DFT results

PBEsol gives TiNiCo2 in P4/mmm (P = 5 GPa) a volume of 11 Å³/atom.

MACE-MPA-0 (machine-learned potential) predicts that ordered Y3Sc0.5Ga0.5N4 in P2/m ((001) in-plane biaxial strain of -1.5%) has an energy relative to the unstrained cell of 7.115 meV/atom and a mean in-plane stress, positive in tension of -5.657 GPa.

HSE06 predicts that barium aluminum oxide in P6322 ((0001) in-plane biaxial strain of -2.4%) has a volume of 14 Å³/atom. In the lab, unstrained BaAl2O4 (P6322) shows a volume of 14.88 Å³/atom (diffraction).

rVV10 predicts that C6Cl8O4 in P-1 (remark: doubtful) has a hole mass (harmonic mean over directions) of 4.949 m_e.

r²SCAN+D3(BJ) gives C16H20S2 in P-1 (at 2 GPa) a longest distance from H to its first shell of neighbours of 1.092 Å and a change in volume of -10.96 %.

HSE06 gives Pb4SnSe5 in R-3m (P = 1.5 GPa) a lattice constant a of 4.297 Å, a lattice constant c of 52.71 Å, a density of 7.935 g/cm³, a mean distance to the nearest neighbour of 3.033 Å, a shortest distance from Sn to its first shell of neighbours of 2.993 Å and a longest distance from Sn to its first shell of neighbours of 2.993 Å.

HSE06 gives LaCmBr3Cl3 in P-6 a net moment of 0.9 μB/atom.

PET-OMat-S (machine-learned potential) predicts that Hf2Rh4NiPd in Cmmm has a lowest optical phonon at the zone centre (negative if imaginary) of 88.64 cm⁻¹.

SevenNet-l3i5 (machine-learned potential) predicts that Co2InAg3Au4 in Amm2 (remark: not the ground state) has a volume of 17 Å³/atom.

PBEsol gives Ca2SiSe4 in P21/m (using the Ca2SiS4 cell parameters) a mean electron mass of 0.39 m_e.

HSE06+D3(BJ) predicts that Bi2Ge3O9 in P63/m has a calculated band gap of 4.5 eV.

PBEsol predicts that IrB2 in Pmmn (at 10 GPa) has a volume of 9 Å³/atom.